Computed values

Within GGA-PBE, Cd2HgS2Se (P3m1) is found to have an E_f of -0.5 eV per atom.

quaternary Heusler CoFeRuSi was studied in LDA, where its DOS within ~0.2 eV of E_F equals 0.701 states/eV per atom, its mean magnitude of the group velocity on the Fermi surface equals 2.440 10⁵ m/s, its spin polarization around the Fermi energy equals -46.69 % and its maximum local spin moment equals 2.627 μB.

Within GFN1-xTB (tight binding), Al2InP3 (Cmc21) ((001) plane strained biaxially by -1.5%) is found to have an E(ε) − E(0) of 4.766 meV per atom and a mean biaxial stress (tension positive) of -2.281 GPa.

Within r2SCANh, sphalerite zinc telluride is found to have a theoretical band gap of 2.5 eV. Measurements on ZnTe (F-43m) find a band gap of 2.28 eV (298 K).

Within PET-OMat-S (machine-learned potential), Hf2Sn2PI (P4mm) (remark: without LO-TO splitting) is found to have a highest optical phonon frequency at Γ of 234 cm-1.

Within SevenNet-l3i5+D3(BJ) (machine-learned potential), AlGa2InO6 (P-3m1) is found to have a K_0 of 192 GPa.

Within MACE-MPA-0 (machine-learned potential), ordered Mg0.2Zn0.8O (R-3m) ((0001) plane strained biaxially by -1.5%) is found to have a V/N of 10 Å³/atom.

rhodochrosite (manganous carbonate) (R-3c) was studied in GGA-PBE (remark: without LO-TO splitting), where its highest optical phonon frequency at Γ equals 1366 cm-1. Experiment gives it a highest zone-centre phonon of 1414 cm⁻¹ (single crystal, Raman).

Within GGA-PBEsol, ordered CdS0.5Se0.5 (P3m1) is found to have a relative energy vs. Cm ordering of 1.576 meV per atom.

Within B3LYP, HfPb2Se6Ti (Pmm2) is found to have a theoretical band gap of 1.5 eV.

Within rev-vdW-DF2, Sn2Ge2SSe3 (Pm) (+2.4% uniaxial strain along [100], other dimensions held) is found to have a mean distance to the closest neighbouring atom of 2.606 Å, a distance from germanium to the closest atom in its first coordination shell of 2.441 Å and a distance from Ge to its farthest first-shell neighbor of 2.648 Å.

GeSi3O8 (C2) (+2% biaxial strain in the (001) plane) was studied in GGA-PBEsol, where its V/N equals 15 Å³/atom.

Cd7HgS8 (Cm) was studied in LDA, where its theoretical band gap equals 0.7 eV.

Within GGA-PBE, Au10CdSn (C2) ((001) plane strained biaxially by -1.5%) is found to have a V/N of 19 Å³/atom.

Within LDA, SnSi7C8 (Pm) is found to have a m_h* (harmonic average over directions) of 0.668 m_e.

C6Ta5Ti (Cmmm) (uniaxially strained by +0.75% along [100]) was studied in GGA-PBEsol (remark: doubtful), where its DOS within ~0.4 eV of E_F equals 0.306 states/eV per atom.